Simulation summary

crystal  symmetry  functional  volume [Å³/atom]  measured
K3In2Te4  P-1  r²SCAN  43.2  -
BaCaVO(PO4)2  P2_1/c  r2SCAN+U  13.1  volume 13.03 Å³/atom (diffraction)
CaNi5  P6/mmm  r²SCAN  13.4  -
CeCuIn  P-62m  r²SCAN  22.7  -
Tc3Co  P63/mmc  r²SCAN  13.2  -
CuBe2GaTe4  I-42m  HSE06  24.9  -
LiRu2B2  Cmmm  r²SCAN  9.9  -
C6O10N10F2  P2_1/c  r2SCAN+rVV10  12.0  volume 12.67 Å³/atom (150 K, diffraction)
Sc4Bi2O  I4/mmm  r²SCAN  21.1  -
CaSmAlO4  I4mm  r2SCAN+rVV10  11.4  -
Ba2NbO4  I4/mmm  r²SCAN  16.1  -
LaRh2Ge  Cmcm  r²SCAN  19.6  -
Sr3Sc2O5Se  P4/mmm  r²SCAN  16.6  -
CaZnO2  Pnma  r2SCANh  11.8  -
vanadium disulfate  P1  r2SCAN+U  13.0  -
Fe2CoAl4  I4/mmm  r²SCAN  13.5  -
lutetium oxysulphide  P-3m1  r2SCAN+D4  15.2  -
actinium sesquioxide  Ia-3  r²SCAN  20.6  Ac2O3 (P-3m1): volume 18.16 Å³/atom (diffraction)
ZrSn2S4  Pbam  r2SCAN+rVV10  25.5  -
TiSn2  Fddd  r2SCAN+rVV10  22.1  -
Tb5SiTe4  I4/m  r2SCAN+rVV10  28.3  -
SrSi7P10  P1  r²SCAN  20.3  -
Na2HfTe3  C2/m  r2SCAN+rVV10  29.2  -
InB3O6  Ibam  HSE06  9.2  -
Ti2AsTe2  R-3m  r2SCAN+rVV10  23.0  -
Ba9Sn3O2  P-3m1  r²SCAN  35.9  -
Zn3WN4  Pmn21  HSEsol  12.0  -
Ba24Cr7MoO48  Cm  r²SCAN  20.3  -
lanthanum orthoantimonate  P2_1/c  r2SCAN+rVV10  14.6  -
Sr12Ga14O33  I-4  r²SCAN  17.0  -
Zr6Rh7Al16  Fm-3m  r²SCAN  15.9  -
cubic barium metastannate  Pm-3m  HSE06  14.0  volume 13.87 Å³/atom (diffraction)